Crystal & Symmetry & System & Theory & Calculated band-gap energy [eV] & expt. \\
\hline
tetragonal Fe2MnNi3 & P4/mmm, No. 123 & biaxial ε_∥ = +0.5%, (001) plane & PBE & 0.00 & - \\
8H-SZn & - & biaxial ε_∥ = -2%, (0001) plane & HSE06@PBE & 3.22 & unstrained SZn (8H, P63mc): band gap = 3.83 eV \\
MoS4W & - & two-dimensional structure, uniaxially strained in-plane by +1.5%, normal to a shortest lattice vector & HSE06 & 2.09 & - \\
monoclinic Al3GaO6 & Cm, No. 8 & - & PW91 & 3.49 & Al3GaO6 (alloy, R-3c): band gap = 7.88 eV (film, XPS energy-loss onset) \\
anti-Ruddlesden–Popper As2Ca4O & I4/mmm, No. 139 & - & LDA (VWN) & 1.10 & - \\
cubic Li2PbSn & Fm-3m, No. 225 & strained +4.5% in shear between [110] and [001] & PBE0 & 0.00 & - \\
Ba2SnTiO6 & Pmm2 & - & HSE06 & 3.58 & - \\
ZnSnO3 & C2/m & +4.5% uniaxial strain along [001] & r2SCAN+rVV10 & 1.23 & ZnSnO3 (phase not stated): band gap = 3.5 eV (1e+20 carriers per cm³) \\
ScAlN2 & P-3m1 & - & PBE & 0.30 & - \\
rhombohedral GeSi6Sn & R3m, No. 160 & under 1 GPa & HSE06 & 0.82 & - \\
Ge2SSe3 & C2 & +2% biaxial strain in the (100) plane, other dimensions held & revPBE & 1.88 & - \\
trigonal La2O2Se & P-3m1, No. 164 & -1% uniaxial deformation along [0001] & TPSS & 2.60 & - \\